{"compound": "LuGdAsS", "space_group": "R3m", "method": "r2SCAN", "V/N [Å³ per atom]": 22}
{"compound": "BeRh2Sc", "space_group": "Fm-3m", "method": "r2SCAN", "V/N [Å³ per atom]": 14}
{"compound": "Au2ScLu2", "space_group": "P-3m1", "method": "r2SCAN", "V/N [Å³ per atom]": 24}
{"compound": "In2Cu3Co", "space_group": "P6_3/mmc", "method": "r2SCAN", "V/N [Å³ per atom]": 15}
{"compound": "Cs2InAsBr6", "space_group": "Fm-3m", "method": "r2SCAN+rVV10", "V/N [Å³ per atom]": 35}
{"compound": "Ga2SeS2", "space_group": "Imm2", "method": "r2SCAN+rVV10", "V/N [Å³ per atom]": 22}
{"compound": "BaMnF4", "space_group": "Cmc21", "experiment": "volume = 15.93 Å³/atom (245 K, diffraction)", "method": "r2SCAN+rVV10", "V/N [Å³ per atom]": 16}
{"compound": "RbIO3", "space_group": "R3m", "experiment": "RbIO3 (Pm-3m): volume = 18.47 Å³/atom (diffraction)", "method": "PBE", "V/N [Å³ per atom]": 20}